Calculations on Ga4Mo2Ti5Hf [C2/m] (biaxially strained by +0.8% in the (001) plane) with PET-OMAD-S (machine-learned potential) (remark: without LO-TO splitting) yield a maximum zone-center phonon frequency (no LO-TO splitting) of 295 cm-1.
With HSE06, we obtain for L12 FeNi3 (-3% [110] uniaxial strain) (remark: without LO-TO splitting) a maximum zone-center phonon frequency (no LO-TO splitting) of 322 cm-1.
With LDA, we obtain for Cd2OS [P3m1] (at p = 1 GPa) (remark: without LO-TO splitting) a maximum zone-center phonon frequency (no LO-TO splitting) of 430 cm-1.
Calculations on In5AlSb6 [R3] with PBEsol (remark: without LO-TO splitting) yield a maximum zone-center phonon frequency (no LO-TO splitting) of 287 cm-1.
Calculations on Fr2LiTl3Cl6 [Amm2] with r²SCAN (remark: without LO-TO splitting) yield a maximum zone-center phonon frequency (no LO-TO splitting) of 408 cm-1.
Calculations on SnCd2S2Se [P3m1] with PET-OMat-S (machine-learned potential) (remark: without LO-TO splitting) yield a maximum zone-center phonon frequency (no LO-TO splitting) of 231 cm-1.
With PBEsol, we obtain for NbWO4 [P-421m] (remark: without LO-TO splitting) a maximum zone-center phonon frequency (no LO-TO splitting) of 759 cm-1.
Calculations on AlGa2InO6 [R-3] with HSE06 (remark: without LO-TO splitting) yield a maximum zone-center phonon frequency (no LO-TO splitting) of 705 cm-1.
Calculations on CrTa2 [P4/nmm] with PBEsol (remark: without LO-TO splitting) yield a maximum zone-center phonon frequency (no LO-TO splitting) of 295 cm-1.
With BLYP, we obtain for antifluorite Li2O (uniaxial strain ∥ [001]: +4.5%, transverse dimensions constant) (remark: without LO-TO splitting) a maximum zone-center phonon frequency (no LO-TO splitting) of 510 cm-1. When unstrained Li2O (antifluorite, Fm-3m) is measured, the highest zone-centre phonon is 520 cm⁻¹ (powder, Raman spectroscopy).
Calculations on Al3CuPd2 [P-3m1] with HSE06 (remark: without LO-TO splitting) yield a maximum zone-center phonon frequency (no LO-TO splitting) of 287 cm-1.
Calculations on ZnSr4S5 [I4/mmm] with PBEsol (remark: without LO-TO splitting) yield a maximum zone-center phonon frequency (no LO-TO splitting) of 370 cm-1.
With r²SCAN, we obtain for GaV2C [R3m] (remark: without LO-TO splitting) a maximum zone-center phonon frequency (no LO-TO splitting) of 696 cm-1.
With r²SCAN, we obtain for SnGe [Imm2] (remark: without LO-TO splitting) a maximum zone-center phonon frequency (no LO-TO splitting) of 251 cm-1.
Calculations on Au2N2C2SO [Pm] (keeping the Ag2N2C2SO lattice) with rVV10 (remark: without LO-TO splitting) yield a maximum zone-center phonon frequency (no LO-TO splitting) of 2149 cm-1.
With r²SCAN, we obtain for Pb2Sn5Si3 [R3m] (remark: without LO-TO splitting) a maximum zone-center phonon frequency (no LO-TO splitting) of 406 cm-1.
Calculations on Pt3Sc2Ca [P4/mmm] with MACE-MPA-0 (machine-learned potential) (remark: without LO-TO splitting) yield a maximum zone-center phonon frequency (no LO-TO splitting) of 240 cm-1.
Calculations on GaCdAsO [R3m] with MACE-MPA-0 (machine-learned potential) (remark: without LO-TO splitting) yield a maximum zone-center phonon frequency (no LO-TO splitting) of 472 cm-1.
Calculations on CsRbLi2I4 [Imm2] with r²SCAN (remark: without LO-TO splitting) yield a maximum zone-center phonon frequency (no LO-TO splitting) of 321 cm-1.
Calculations on FeLiF6 [R-3] with PBEsol (remark: without LO-TO splitting) yield a maximum zone-center phonon frequency (no LO-TO splitting) of 663 cm-1.
With PBEsol, we obtain for V2MgTe4 [C2/m] (remark: without LO-TO splitting) a maximum zone-center phonon frequency (no LO-TO splitting) of 262 cm-1.
Calculations on α-MnSe [Fm-3m] with r²SCAN (remark: not the ground state; without LO-TO splitting) yield a maximum zone-center phonon frequency (no LO-TO splitting) of 127 cm-1.
Calculations on AuNbTi2 [P4/mmm] (keeping the Zr2NbAu lattice) with r²SCAN (remark: doubtful; without LO-TO splitting) yield a maximum zone-center phonon frequency (no LO-TO splitting) of 202 cm-1.
Calculations on PdBaGe3 [I4mm] (-2% [110] uniaxial strain) with SevenNet-l3i5 (machine-learned potential) (remark: without LO-TO splitting) yield a maximum zone-center phonon frequency (no LO-TO splitting) of 181 cm-1.
Calculations on V3N [P6322] with r²SCAN (remark: without LO-TO splitting) yield a maximum zone-center phonon frequency (no LO-TO splitting) of 682 cm-1.
With r2SCAN+D4, we obtain for K2S [Pnma] (remark: without LO-TO splitting) a maximum zone-center phonon frequency (no LO-TO splitting) of 214 cm-1.
Calculations on In2PBi [I-42d] with PBEsol (remark: without LO-TO splitting) yield a maximum zone-center phonon frequency (no LO-TO splitting) of 300 cm-1.
With r2SCAN+D3(BJ), we obtain for Zr3S4Se2 [C2/m] (remark: without LO-TO splitting) a maximum zone-center phonon frequency (no LO-TO splitting) of 321 cm-1.
Calculations on HgCd4S3Te2 [R3m] (+4.5% shear deformation between [11-20] and [1-100]) with Stillinger-Weber (force field) (remark: without LO-TO splitting) yield a maximum zone-center phonon frequency (no LO-TO splitting) of 355 cm-1.
With PBEsol, we obtain for LiO [P42/mnm] (at p = 3 GPa) (remark: without LO-TO splitting) a maximum zone-center phonon frequency (no LO-TO splitting) of 885 cm-1. In experiments on LiO (P63/mmc) at ambient pressure, the highest zone-centre phonon is 790 cm⁻¹ (powder, Raman).
Calculations on TlAuBr4 [C2/m] (biaxially strained by -0.75% in the (010) plane) with LDA (remark: doubtful: differences from other cells or methods may come from unequal k-meshes, smearings or other settings; without LO-TO splitting) yield a maximum zone-center phonon frequency (no LO-TO splitting) of 236 cm-1.
Calculations on Sc3AsS2Se4 [Cm] (+1.5% [010] uniaxial strain) with HSE06+D3(BJ) (remark: without LO-TO splitting) yield a maximum zone-center phonon frequency (no LO-TO splitting) of 340 cm-1.